DFT results

Cu₂NiPt (space group P4mm) by PBEsol -> lattice constant a 2.669 Å, lattice constant c 6.788 Å, density 13.08 g/cm³, mean distance to the nearest neighbour 2.495 Å, mean distance from Cu to its 12 nearest neighbours 2.565 Å
RuZr₅ (space group P4/mmm), neutral Zr vacancy (V_Zr) (site 1 of 3), 24-atom cell, Zr-rich by r2SCAN -> defect formation energy 2.35 eV
Zn₂AgPd (110) (space group Fm-3m), 6.5 Å film by PBEsol -> surface energy 1.19 J/m²
PtRh₈ (100) (space group I4/mmm), 8.1 Å film by r2SCAN -> surface energy 2.60 J/m²
ZnRhRuTi, (110) film, about 8 Å thick by vdW-DF-cx -> work function 4.28 eV
CaIrGaAl (space group R3m), (11-20) surface, 4.3 Å film by MACE-MPA-0 (machine-learned potential) -> surface energy 0.93 J/m²
NbLaO₄ (space group I4₁/a), Nb-site Hf (Hf_Nb), 12.5% Hf by r2SCAN+D3(BJ) -> net spin moment of the cell 1 μB, largest spin moment on one atom 0.119 μB
ZrCuKSe₃ (space group Cmcm), Se-site As (As_Se) (3-fold site), 1 in 18 by HSE06 -> theoretical widest gap near the Fermi level 0.827 eV, theoretical gap between filled and empty levels 0.000 eV [experimental value: undoped ZrCuKSe3 (Cmcm): band gap = 0.9 eV (powder, diffuse reflectance)]
Pd₂MgSr (11-20) (space group R-3m), 4.5 Å film by HSE03 -> theoretical band gap 0.00 eV
B-Nb₂O₅ (space group C2/c), Nb-site Zr (Zr_Nb), 1 in 8 by r2SCAN -> substitution energy 0.61 eV
PdTiZr (space group P4/nmm), Zr-site Sc (Sc_Zr), 1 in 8 by TASK -> density of states within about 0.4 eV of the Fermi level 0.692 states/eV per atom
Bi₅InMg₆ (010) (space group P-1), 13.1 Å film by PBEsol -> density of states within about 0.2 eV of the Fermi level 0.320 states/eV per atom